Mg₂SiGeN₄ (Pc, monoclinic) by PET-MAD-S 1.6 (machine-learned potential) → bulk modulus 167 GPa
MgZnGa4O8 (F-43m) by GFN1-xTB (tight binding) → bulk modulus 96 GPa
CoNi₂ (P3̄m1, trigonal) by MEAM (force field) → bulk modulus 209 GPa
willemite-II Si3N4 (I-43d) by r2SCAN → bulk modulus 274 GPa; vs experiment: Si3N4 (P63/m): bulk modulus 270 GPa (equation of state)
InGaAlP₃ (P3m1, trigonal) by PBE → bulk modulus 72 GPa
In₄AlP₅ (R3m, rhombohedral) by PET-MAD-S 1.6 (machine-learned potential) → bulk modulus 67 GPa
RbKPtCl6 (F-43m) by PET-OMat-S (machine-learned potential) → bulk modulus 11 GPa
FeCoAs₂ (Pmn2₁, orthorhombic) by MACE-MPA-0 (machine-learned potential) → bulk modulus 147 GPa
NiCu2Al3 (P-3m1) by PET-OMat-S (machine-learned potential) → bulk modulus 133 GPa
MgCdO2 (P4/mmm) by rSCAN → bulk modulus 157 GPa
CoCu (Pmmn, orthorhombic) by PET-OMat-S (machine-learned potential) → bulk modulus 166 GPa
Bi2O2Se (I4/mmm) by PBE → bulk modulus 77 GPa
NaLi₂C₃ (Imm2, orthorhombic) by PBEsol → bulk modulus 31 GPa
BiSb₃Se₂Te₄ (Cm, monoclinic) by MACE-MPA-0+D3(BJ) (machine-learned potential) → bulk modulus 34 GPa
LaY2AlO6 (Cmc21) by SevenNet-0 (machine-learned potential) → bulk modulus 121 GPa
SnSi2C3 (Cmc21) by r2SCAN → bulk modulus 196 GPa
Ru₄Te₅Se₃ (R3, rhombohedral) by PBEsol → bulk modulus 138 GPa
rock-salt zirconium monocarbide by r²SCAN+D3(BJ)-ATM → bulk modulus 235 GPa; vs experiment: bulk modulus 220 GPa (single crystal, 298 K)
Rb₂PbSnCl₆ (P4/m, tetragonal) by PET-OMat-S (machine-learned potential) → bulk modulus 21 GPa
cubic germanium monotelluride by PBE → bulk modulus 50 GPa; vs experiment: GeTe (R3m): bulk modulus 36.7 GPa (resonant ultrasound spectroscopy at room temperature)
Hf₂TiSnS₈ (P2/m, monoclinic) by PET-OMAD-S+D3(BJ) (machine-learned potential) → bulk modulus 47 GPa
Cs₂SiSe₃ (C2/m, monoclinic) by PBEsol → bulk modulus 14 GPa
Hf₃ZrSe₈ (P3̄m1, trigonal) by PET-OMat-S+D3(BJ) (machine-learned potential) → bulk modulus 40 GPa
PbSiGe₂ (Pmn2₁, orthorhombic) by PET-OMAD-S (machine-learned potential) → bulk modulus 54 GPa